| formula | symmetry | system | theory | remark | result | experimental value |
|---|---|---|---|---|---|---|
| AgSb3S6 | C2/m | - | HISS | - | calculated band gap E_g 0.93 eV | - |
| F6 Li1 Ru1 | #149 | +2% biaxial strain in the (11-20) plane | PBEsol | - | maximum spin magnetic moment on a single atom 1.718 Bohr magnetons; total energy per atom referenced to zero strain 1.687 meV/atom; half-trace of the in-plane stress tensor (compression negative) 1.067 GPa | - |
| GaAl3N4 | P-43m | - | RS-DDH | - | calculated band gap E_g 5.03 eV | Al0.75Ga0.25N (alloy, wurtzite, P63mc): band gap = 5.25 eV (film, 300 K, deep-UV photoluminescence) |
| Br1 Mg1 P1 Se2 | #12 | - | PET-OMat-S (machine-learned potential) | - | average volume per atom 26.4 A^3/atom | - |
| Mg1 Pd3 Ti2 | #123 | - | PBEsol | - | average volume per atom 15.2 A^3/atom | - |
| As2 Ga3 In1 P2 | #115 | - | PET-OMAD-S (machine-learned potential) | - | formation energy from the elements -0.30 eV atom⁻¹ | - |
| Al3 P1 Sb2 | #119 | +1% biaxial strain in the (110) plane | PET-OMAD-S+D3(BJ) (machine-learned potential) | - | average volume per atom 25.4 A^3/atom | - |
| cubic perovskite SrFeO₃ | - | - | r²SCAN | - | average volume per atom 11.2 A^3/atom | - |
| CaIn2O4 | Cmcm | +1.5% biaxial strain in the (100) plane | HSE06 | without LO-TO splitting | ω_max(Γ) 612 cm⁻¹ | - |
| Al1 Ni1 Rh1 Ti1 | #216 | - | optB88-vdW | - | formation energy from the elements -0.78 eV atom⁻¹ | - |
| Ag1 Al3 Ti2 | #65 | -0.75% biaxial strain in the (010) plane | PBEsol | without LO-TO splitting | ω_max(Γ) 349 cm⁻¹ | - |
| Ag2 Pb1 S2 | #164 | - | PET-MAD-S 1.6 (machine-learned potential) | - | elastic stiffness coefficient c44 18.45 GPa; Poisson's ratio ν_H in the Hill approximation 0.380; longitudinal wave velocity of the polycrystalline aggregate 3.353 km/s; v_t (polycrystal) 1.475 km/s; elastic-constant Debye temperature T_D 175.7 K | - |